{"compound": "HgBe2S2Se", "space_group": "No. 160", "method": "DFT-HSE06", "remark": "without LO-TO splitting", "highest zone-center phonon [cm⁻¹]": 605}
{"compound": "TaPt", "space_group": "Cmcm", "system": "-3% biaxial strain in the (010) plane", "method": "BEEF-vdW", "density of states within about 0.2 eV of the Fermi level [states/eV per atom]": 0.976, "mean Fermi velocity [10⁵ m/s]": 4.061, "mean in-plane stress, positive in tension [GPa]": -10.58}
{"compound": "GaAlNP", "space_group": "No. 160", "method": "DFT-PBEsol", "bulk modulus [GPa]": 109}
{"compound": "ScHfIr2", "space_group": "I4/mmm", "method": "vdW-DF3-opt2", "volume [Å³ per atom]": 16.8}
{"compound": "AgPbIrH6", "space_group": "No. 156", "method": "TASK", "electron effective mass [electron masses]": 0.65}
{"compound": "WSO2", "space_group": "Cmmm", "method": "DFT-PBEsol", "density of states within about 0.4 eV of the Fermi level [states/eV per atom]": 0.287, "highest zone-centre vibration of the computed cell [cm⁻¹]": 922.3}
{"compound": "Ba2AgCu", "space_group": "No. 160", "system": "under biaxial strain of -2% in the (11-20) plane", "method": "DFT-r2SCAN", "density of states within about 0.2 eV of the Fermi level [states/eV per atom]": 0.688, "mean Fermi velocity [10⁵ m/s]": 3.674, "energy relative to the unstrained cell [meV/atom]": 3.147, "mean in-plane stress, positive in tension [GPa]": -0.647}
{"compound": "TaNbCN", "space_group": "No. 51", "method": "DFT (LDA)", "remark": "doubtful: it includes the strain energy of another functional's geometry", "formation energy [eV per atom]": -1.18}
{"compound": "VF2Cl2", "space_group": "No. 13", "system": "at a pressure of 6 GPa", "method": "DFT-r2SCAN", "largest spin moment on one atom [μB]": 0.905}
{"compound": "LiHfSe2", "space_group": "No. 164", "method": "rSCAN", "theoretical band gap [eV]": 0.00}
{"compound": "hcp Rh", "space_group": "No. 194", "system": "at a pressure of 8 GPa", "method": "DFT-r2SCAN", "density of states within about 0.2 eV of the Fermi level [states/eV per atom]": 1.562, "Drude plasma energy (mean over directions) [eV]": 8.685, "Drude plasma energy (in the basal plane) [eV]": 8.144, "Drude plasma energy (along c) [eV]": 9.678, "resistivity times mean free path, ρλ (mean over directions) [10⁻¹⁶ Ω m²]": 3.626, "resistivity times mean free path, ρλ (in the basal plane) [10⁻¹⁶ Ω m²]": 4.453, "measured": "Rh (Fm-3m): product of resistivity and mean free path = 4.5 10⁻¹⁶ Ω m² (film, by Fuchs' model, Fuchs-Sondheimer fit of resistivity against thickness); Rh (Fm-3m) at ambient pressure: plasma energy = 5.19 eV (from infrared Drude fit, optical)"}
{"compound": "Mg2CuInSe4", "space_group": "Cm", "method": "MACE-MPA-0 (machine-learned potential)", "bulk modulus [GPa]": 46}
{"compound": "PbLaS2F", "space_group": "No. 129", "method": "DFT-r2SCAN", "lowest optical phonon at the zone centre (negative if imaginary) [cm⁻¹]": -27.41}
{"compound": "ordered Cs1.5Rb0.5AuP", "space_group": "No. 6", "method": "PET-MAD-S 1.6 (machine-learned potential)", "shear modulus (Hill average) [GPa]": 6.78, "Young's modulus (Hill average) [GPa]": 18.14, "Poisson's ratio (Hill average)": 0.338, "longitudinal speed of sound in a polycrystal [km/s]": 2.204, "transverse speed of sound in a polycrystal [km/s]": 1.090, "elastic Debye temperature [K]": 112.2}
{"compound": "ordered CsCl0.25Br0.75", "space_group": "No. 221", "method": "DFT-r2SCAN", "formation energy [eV per atom]": -2.14}
{"compound": "Ca3BeN2O", "space_group": "P4/mmm", "method": "rSCAN", "formation energy [eV per atom]": -1.77}
{"compound": "FeMn", "space_group": "Pm-3m", "method": "DFT-HSE06", "magnetic moment [μB per atom]": 3.63}
{"compound": "Ba2TaSnO6", "space_group": "No. 123", "system": "under uniaxial strain of +0.75% in the [110] direction", "method": "DFT-HSE06", "remark": "without LO-TO splitting", "highest zone-center phonon [cm⁻¹]": 643}
{"compound": "AuSnSb", "space_group": "No. 156", "method": "HSE12s", "remark": "without LO-TO splitting", "highest zone-center phonon [cm⁻¹]": 131}
{"compound": "TiNbGe2As2", "space_group": "No. 99", "method": "DFT-HSE06", "formation energy [eV per atom]": -0.60}
{"compound": "CdMnTe2", "space_group": "No. 25", "method": "DFT (LDA)", "remark": "not the ground state", "electron effective mass [electron masses]": 2.98}
{"compound": "InAlPBi", "space_group": "No. 17", "method": "DFT (LDA)", "volume [Å³ per atom]": 27.3}
{"compound": "InGaZnO4", "space_group": "No. 160", "system": "+2% (0001) biaxial strain, out-of-plane dimension fixed", "method": "optPBE-vdW", "energy relative to the unstrained cell [meV/atom]": 9.626, "mean in-plane stress, positive in tension [GPa]": 6.327}
{"compound": "PdAuAgIn", "space_group": "I-4m2", "method": "MACE-MPA-0 (machine-learned potential)", "formation energy [eV per atom]": -0.26}
{"compound": "HfW2C2", "space_group": "R-3m", "method": "PET-MAD-S 1.6 (machine-learned potential)", "lowest optical phonon at the zone centre (negative if imaginary) [cm⁻¹]": 77.40}
{"compound": "ordered Ga2Si0.5Ge0.5S", "space_group": "No. 82", "method": "GAM", "electron effective mass [electron masses]": 0.08}
{"compound": "Ba4N2HI", "space_group": "No. 166", "system": "under uniaxial strain of +2.25% in the [0001] direction", "method": "r2SCANh", "theoretical smallest direct gap [eV]": 2.082}
{"compound": "ordered Zr0.5Ti0.5Si", "space_group": "No. 38", "method": "DFT-PBEsol", "volume [Å³ per atom]": 16.0}
{"compound": "InS", "space_group": "No. 58", "method": "r2SCAN50", "theoretical band gap [eV]": 4.96, "measured": "band gap = 1.9 eV (single crystal, 300 K, optical measurements)"}
{"compound": "ZrRuAl2", "space_group": "No. 216", "method": "DFT-PBEsol", "elastic constant C44 [GPa]": 94.95, "Poisson's ratio (Hill average)": 0.381}
{"compound": "ordered SrGaAlTe0.5S3.5", "space_group": "No. 8", "system": "under uniaxial strain of +1.2% in the [100] direction", "method": "DFT-PBEsol", "energy relative to the unstrained cell [meV/atom]": 0.505, "uniaxial stress, positive in tension [GPa]": 0.558}
{"compound": "ZrAl2Si", "space_group": "I4/mmm", "method": "PET-OMAD-S (machine-learned potential)", "elastic constant C44 [GPa]": 67.29, "Poisson's ratio (Hill average)": 0.214, "longitudinal speed of sound in a polycrystal [km/s]": 6.923, "transverse speed of sound in a polycrystal [km/s]": 4.177, "elastic Debye temperature [K]": 540.5}